DFT results

formula	symmetry	system	functional	remark	conduction band minimum below the vacuum level [eV]	observed
In2PSb	-	(11-20)-cut slab, thickness ≈ 9 Å, indexed as {110} in the underlying cubic cell, As substituted for the outermost Sb	PBE	-	4.2	-
Ga6Se3Te2S	-	sheet	revPBE	doubtful	3.4	-
CGeSiTi (11-20) surface	P3m1	slab thickness = 5.4 Å	PBEsol	-	4.2	-
Mg3SSe2 (11-20) surface	P3m1	slab thickness = 4.2 Å	HSE06@PBE	-	3.0	-
3R-MoSSe	R3m	atomically thin sheet, 3 layers thick	rev-vdW-DF2	doubtful	3.7	-
double perovskite Cl6Cs2InNa (1 1 0) surface	-	slab thickness = 14.8 Å	r2SCAN	-	3.7	-
CdSSe2Zn2 (0 1 0) surface	Cm	slab thickness = 4.1 Å	PBE	-	3.6	-
zinc-blende CdS (1 1 0) surface	F-43m	slab thickness = 16.8 Å	PBE	-	4.6	CdS (P63mc): electron affinity = 4.8 eV (single crystal, photoemission)
vacancy-ordered double perovskite Cl6Cs2Hf (1 1 0) surface	-	slab thickness = 10.9 Å	HSE06@PBE	-	2.4	-
HfO4Zr (0 1 0) surface	Pmmn	slab thickness = 3.5 Å	PBE0@PBE	-	1.3	-
O2Si (0 1 0) surface	Cc	slab thickness = 13.2 Å	HSE06@PBE	-	4.4	O2Si (amorphous): electron affinity = 0.9 eV (300 K, approximate)
CuLaOSe (1 0 0) surface	P4/nmm	slab thickness = 4.0 Å	PBEsol	-	2.9	-
Se5Sn3Te	-	atomically thin sheet	r2SCAN	doubtful	5.2	-
LaRbS2 (11-20) surface	R-3m	slab thickness = 8.5 Å	rVV10	-	2.0	-
3C-CSi (1 1 0) surface	-	9.3 Å slab, dangling bonds saturated with H	PBE	-	3.1	-
hexagonal GaTe	P63/mmc	atomically thin sheet, 4 layers thick	PBE+D3(BJ)	-	4.2	-